DFT results

GaTi5 (Cmmm, orthorhombic)
functional: r2SCAN
electronic density of states near the Fermi level (within about 0.2 eV): 1.145 states/eV per atom

Ir2NiSe4 (C2/m, monoclinic)
functional: LDA
remark: doubtful: it includes the strain energy of another functional's geometry
E_form: -0.20 eV per atom

KCoC4O4 (I-4)
functional: BEEF-vdW
remark: doubtful
electron effective mass m*: 4.27 m_0

scheelite HfGeO4, +6.75% shear, axes [110] and [001]
functional: PBEsol
energy difference ΔE with respect to the unstrained lattice: 11.14 meV/atom
σ_shear: 4.894 GPa

Cu3SbTe4 (I-42m)
functional: PET-OMat-S (machine-learned potential)
E_form: -0.07 eV per atom

CuTePSe (R3m)
functional: HSE06
E_form: 0.06 eV per atom

Ag3NO4 (P-43m, cubic)
functional: WC
electronic density of states near the Fermi level (within about 0.2 eV): 0.111 states/eV per atom

GaLi3N2 (Ia-3, cubic), -2% (110) biaxial strain
functional: r2SCAN+D3(BJ)
mean high-frequency relative permittivity: 4.686
mean long-wavelength refractive index: 2.165

ReAu3Cu (C2/c), -1% biaxial strain in the (100) plane
functional: PBEsol
lattice parameter a: 4.785 Å
lattice parameter b: 13.91 Å
cell length c: 4.719 Å
mass per unit volume: 18.14 g/cm^3
avg. NN distance rNN: 2.713 Å
shortest Cu nearest-neighbour distance: 2.690 Å

InCr2MoB4 (Pmmm, orthorhombic)
functional: r2SCAN+rVV10
V/N: 9.9 Å³ per atom

AlCu2 (C2/c, monoclinic)
functional: PBEsol
electronic density of states near the Fermi level (within about 0.2 eV): 0.299 states/eV per atom

HfSiC2 (P63mc, hexagonal)
functional: PET-OMAD-S (machine-learned potential)
E_form: -0.03 eV per atom

NiPt6Fe (P4/mmm, tetragonal), +4.5% (001) biaxial strain, out-of-plane dimension fixed
functional: PBEsol
avg. NN distance rNN: 2.773 Å
shortest Fe nearest-neighbour distance: 2.771 Å
longest Fe bond length in the first coordination shell: 2.838 Å

C14H20CuF12N2O2 (P2/c, monoclinic), pressurized to 1.5 GPa
functional: SevenNet-0+D3(BJ) (machine-learned potential)
V/N: 8.6 Å³ per atom
measured: C14H20CuF12N2O2 (P2/c) at ambient pressure: volume 10.31 Å³/atom (295 K, diffraction)

AlHgAg2Sc4 (R-3m, rhombohedral), cell parameters taken from Sc4Ag2ZnAl
functional: PBEsol
bulk elastic modulus: 103 GPa

HfTaNb2O8 (C2/m)
functional: r2SCAN
calculated electronic band gap: 0.00 eV

In4PbBaO8 (Pm, monoclinic)
functional: vdW-DF3-opt2
remark: doubtful
orientationally averaged effective hole mass (harmonic average): 2.930 m_0

AlW4GeC2 (P-6m2, hexagonal)
functional: PET-OMat-S (machine-learned potential)
lowest optical-branch frequency at the BZ center (negative for an imaginary mode): 46.51 1/cm

NiSc2Mg (P4/mmm, tetragonal)
functional: r2SCAN
E_form: -0.28 eV per atom

UAs (Fm-3m)
functional: HSE06
calculated electronic band gap: 0.00 eV
measured: band gap 0 eV (a metal, no gap)

PdPb (Pnma)
functional: PBEsol
reflectivity R(λ = 589 nm): 63.78 %
RI at 589 nm: 2.445
extinction coefficient κ (λ = 589 nm): 3.890
RI at 193 nm: 1.032
extinction coefficient κ (λ = 193 nm): 1.901

Bi4AuPd5 (Immm, orthorhombic), +0.75% shear, axes [010] and [001]
functional: r2SCAN
avg. NN distance rNN: 2.804 Å
shortest Bi nearest-neighbour distance: 2.793 Å
longest Bi bond length in the first coordination shell: 3.027 Å

In3PAs2 (Immm, orthorhombic)
functional: rVV10
E_form: -0.01 eV per atom

rock-salt ZrN (Fm-3m, cubic)
functional: PBEsol
V/N: 11.8 Å³ per atom
measured: volume 11.99 Å³/atom (diffraction)

litharge (PbO), +6.75% shear, axes [100] and [001]
functional: SG4
remark: doubtful
orientationally averaged effective hole mass (harmonic average): 2.414 m_0

CuPtW (I4mm, tetragonal)
functional: OFR2
V/N: 14.0 Å³ per atom

SnGeSc4Se8 (R3m, rhombohedral)
functional: HSE06
calculated Eg^dir: 1.449 eV
optical transition energy (median): 3.719 eV

Ni2Co3Pd2 (R3m, rhombohedral)
functional: r2SCAN
net magnetic moment μ: 1.13 μ_B/atom

LiAgSc2 (Cmcm, orthorhombic)
functional: r2SCAN
E_form: -0.08 eV per atom

β-B2O3 (Cmc21)
functional: BLYP
calculated electronic band gap: 8.76 eV
measured: B2O3 (α, hexagonal, P3121): band gap 9.0 eV

In3GaP2Sb2 (Amm2, orthorhombic)
functional: PET-OMAD-S (machine-learned potential)
lowest optical-branch frequency at the BZ center (negative for an imaginary mode): 33.43 1/cm

Ti2HfYN4 (P2/m, monoclinic)
functional: PET-OMat-S (machine-learned potential)
bulk elastic modulus: 221 GPa